Calculated properties

[DFT (PBE)] HfPtS₂Se₂ (C2/m) (remark: doubtful: it includes the strain energy of another functional's geometry): enthalpy of formation = -0.88 eV per atom
[SevenNet-l3i5 (machine-learned potential)] MnP-type NiSi (Pnma), at 1.5 GPa: average volume per atom = 12.1 Å³ per atom; vs expt.: NiSi (Pnma) at ambient pressure: volume = 12.10 Å³/atom (diffraction)
[PET-MAD-S 1.6 (machine-learned potential)] Pd2In (P63/mmc): B0 = 130 GPa
[DFT (PBEsol)] Mn₂TeSe (P3m1): highest spin magnetic moment among all atomic sites = 4.337 μB
[DFT (PBE)] AgSbTe₂ (R3m): computed E_gap = 0.39 eV; vs expt.: AgSbTe2 (Fm-3m): band gap = 0.01 eV (very narrow gap, indirect)
[DFT (PBEsol)] lanthanum nickel silicide (LaNi₂Si₂) (I4/mmm): enthalpy of formation = -0.82 eV per atom
[DFT (PBEsol)] lutetium scandium oxide (LuScO₃) (R3m), lattice parameters set to InScO₃ values: nearest-neighbor distance averaged over all atoms = 2.076 Å, average distance from the Lu site to its 6 nearest neighbors = 2.234 Å
[PET-OMat-S+D3(BJ) (machine-learned potential)] chromium niobium oxide (CrNbO₄) (Cmcm) (remark: not the ground state; without LO-TO splitting): top zone-centre optical mode = 892 cm^-1